* tetragonal Mn2Cu3Ni3 (P4mm, no. 99), at the lattice parameters of Mn2Pt3Ni3: GGA-PBEsol highest spin magnetic moment among all atomic sites 3.553 μ_B
* orthorhombic NaMnAsO4 (Pnma, no. 62): GGA-PBE (remark: not the ground state) highest spin magnetic moment among all atomic sites 4.102 μ_B
* hexagonal La5Cr3P (P63/mcm, no. 193): GGA-PBE highest spin magnetic moment among all atomic sites 3.710 μ_B
* orthorhombic W3CoB3 (Cmcm, no. 63): GGA-PBE highest spin magnetic moment among all atomic sites 0.000 μ_B
* cubic Sr2CrWO6 (Fm-3m, no. 225): GGA-PBEsol (remark: doubtful) highest spin magnetic moment among all atomic sites 2.136 μ_B
* orthorhombic Mn2SO4 (Pnma, no. 62): r²SCAN highest spin magnetic moment among all atomic sites 4.530 μ_B
* orthorhombic Cs3Ti2CrF12 (Amm2, no. 38): HSEsol highest spin magnetic moment among all atomic sites 2.508 μ_B
* orthorhombic BaSr2V3O9 (C2221, no. 20): PBE+U highest spin magnetic moment among all atomic sites 1.060 μ_B
* cubic Ca6Mg17Mn6 (Fm-3m, no. 225): GGA-PBE highest spin magnetic moment among all atomic sites 3.750 μ_B
* tetragonal La2FeScO6 (P4/mmm, no. 123), 5 GPa: r²SCAN (remark: doubtful) highest spin magnetic moment among all atomic sites 3.064 μ_B
* MgP2Cr2O10 (P1): GGA-PBE highest spin magnetic moment among all atomic sites 2.032 μ_B
* trigonal Mn2BiBr (P3m1, no. 156): LDA highest spin magnetic moment among all atomic sites 3.707 μ_B
* orthorhombic CoPdF4 (Cmmm, no. 65), under biaxial strain of +1.5% in the (001) plane: GGA-PBE highest spin magnetic moment among all atomic sites 2.559 μ_B, half-trace of the in-plane stress tensor (compression negative) 1.400 GPa
* LiFeS2O8 (C2/m): GGA-PBE highest spin magnetic moment among all atomic sites 4.015 μ_B; vs measured: LiFeS2O8 (P21/c): ordered moment 4.33 μB (for Fe, 1.85 K, neutron powder diffraction)
* tetragonal La2FeAlO6 (P4/mmm, no. 123), 20 GPa: GGA-PBEsol (remark: doubtful) highest spin magnetic moment among all atomic sites 2.245 μ_B
* CsVMo2O8 (P-3m1), +3% shear strain between [11-20] and [0001]: GGA-PBEsol highest spin magnetic moment among all atomic sites 1.517 μ_B, total energy per atom referenced to zero strain 0.916 meV atom⁻¹, shear stress 0.541 GPa
* hexagonal Cs3V2F9 (P63/mmc, no. 194): r²SCAN highest spin magnetic moment among all atomic sites 1.840 μ_B
* triclinic MnSb2F12 (P-1, no. 2): rev-vdW-DF2 highest spin magnetic moment among all atomic sites 4.540 μ_B
* westerveldite (FeAs), under biaxial strain of -0.75% in the (100) plane: GGA-PBEsol highest spin magnetic moment among all atomic sites 0.890 μ_B, total energy per atom referenced to zero strain 1.329 meV atom⁻¹, half-trace of the in-plane stress tensor (compression negative) -2.159 GPa; vs measured: unstrained FeAs (MnP type, Pnma): ordered moment 0.51 μB (for Fe, double-helix order)
* hexagonal V4BAsP (P-62m, no. 189): GGA-PBE highest spin magnetic moment among all atomic sites 0.000 μ_B
* tetragonal Fe4NiB2As (I4/mcm, no. 140): GGA-PBE highest spin magnetic moment among all atomic sites 1.660 μ_B
* spinel CoGa2O4: GGA-PBEsol (remark: not the ground state) highest spin magnetic moment among all atomic sites 2.339 μ_B
* ramsdellite MnO2 (Pnma, no. 62): LDA+U highest spin magnetic moment among all atomic sites 2.593 μ_B; vs measured: MnO2 (rutile, P42/mnm): ordered moment 2.34 μB (for Mn, neutron scattering)
* orthorhombic FeGeSi (Ima2, no. 46), ferromagnetic (100) planes stacked antiferromagnetically: GGA-PBE highest spin magnetic moment among all atomic sites 0.003 μ_B